DFT results

1. orthorhombic Ga2LuPd in #63: r2SCAN+rVV10 energy of formation -0.83 eV/atom
2. rhombohedral Li3Ni8Y in #160: r²SCAN bulk modulus 121 GPa
3. cubic ordered AlSb0.25As0.75 in #215: fully quasi-harmonic phonons in HSE06 (with r2SCAN's k-mesh correction) mean linear thermal expansion at 300 K in the full quasi-harmonic approximation by HSE06 4.4 10⁻⁶/K
4. tetragonal ordered Zr0.75Ti0.25O2 in #121, Sr-for-Zr substitution: the study of a defect (r2SCAN, along one configuration coordinate) width of the defect's emission band at half its height, at 300 K 0.66 eV, defect's Huang-Rhys factor 23.5
5. orthorhombic Rh3Sn4 in #62: r²SCAN energy of formation -0.38 eV/atom
6. tetragonal AsZr3 in #86: r²SCAN density 6.97 g/cm³, energy above competing phases -48 meV/atom, cohesive energy 5.82 eV/atom, states at Fermi level 0.68 per eV per atom
7. Ti7SiO16 in Pc: an optimally tuned hybrid computed band gap 4.24 eV
8. triclinic Al7BIn24N32 in #1, (1-10) surface: r²SCAN surface energy 1.41 J/m2
9. trigonal ordered Mg0.2Zn0.8S in #156: DD-r2SCANH with spin-orbit coupling excess of the least direct gap over the band gap by DD-r2SCANH 0.00 eV
10. monoclinic PPd8Zn2 in #12: r²SCAN shear modulus 37 GPa, Young's modulus 102 GPa
11. tetragonal Ba8GeO48Sr8Ti15 in #107: r2SCANh net moment 0.00 μB/atom
12. orthorhombic Cd2Cs3HgSe9Y3 in #63: r2SCAN+rVV10 shear modulus 18 GPa, Young's modulus 44 GPa
13. orthorhombic Cu3Ga2Sr in #63, (110) surface: r²SCAN adsorption energy of whole NH3 in r2SCAN -0.80 eV
14. monoclinic IrMoNbS7 in #12, (40-1) surface: r2SCAN+D4 work function 5.87 eV
15. orthorhombic B90Hf44Sr in #65: r²SCAN volume 9.9 Å³/atom
16. rhombohedral Ba2Pd7 in #166: r²SCAN volume 20.1 Å³/atom
17. orthorhombic AsLa5Pb2 in #55, (100) surface: r2SCAN+rVV10 surface energy 0.94 J/m2
18. rhombohedral CaO3Zr in #148: r²SCAN energy of formation -3.58 eV/atom; vs expt.: CaO3Zr (Pnma): formation enthalpy = -1767 kJ/mol (298 K, Kubaschewski's thermochemical tables)
19. LaTi7Ta8C16 in P-1: r²SCAN volume 11.2 Å³/atom
20. trigonal BaLaPd2Sb2 in #164: r2SCAN+rVV10 density 7.38 g/cm³, energy above competing phases -20 meV/atom, cohesive energy 4.65 eV/atom, states at Fermi level 0.27 per eV per atom
21. monoclinic Ba3Mo2O8 in #15, (100) surface: r²SCAN surface energy 0.57 J/m2
22. tetragonal Hf2N2Re in #139: r²SCAN density 15.27 g/cm³, cohesive energy 7.37 eV/atom, states at Fermi level 0.505 per eV per atom
23. orthorhombic ordered Mg0.75Cd0.25O in #31: HSE06 energy of formation -2.28 eV/atom
24. triclinic AlCu2InS2Se2 in #1: r²SCAN volume 21.3 Å³/atom
25. orthorhombic Al4Tb in #74, (101) surface: r²SCAN work function 4.09 eV
26. hexagonal GdRhTe in #186: r²SCAN energy of formation -1.11 eV/atom
27. rhombohedral Al3FeLu2 in #166, (01-12) surface: r²SCAN surface energy 1.59 J/m2
28. Ta3GaC in Cmcm, dilute Ni solute: r²SCAN heat of solution of Ni on Ga's site 0.30 eV, heat of solution of Ni on Ga's site at saturation 0.99 eV, change of volume by one atom of Ni on Ga's site -2.6 Å³
29. Sr5Si2N6 in P212121: r²SCAN computed least direct gap 2.23 eV
30. scheelite-type O4TbV: r²SCAN bulk modulus 159 GPa; vs expt.: bulk modulus = 163 GPa (powder, high-pressure XRD in neon)
31. SrSn2O3 in Pnma, (010) surface: r²SCAN ionization energy 3.57 eV
32. hexagonal Fe3Ni13 in #187: r²SCAN energy of formation -0.08 eV/atom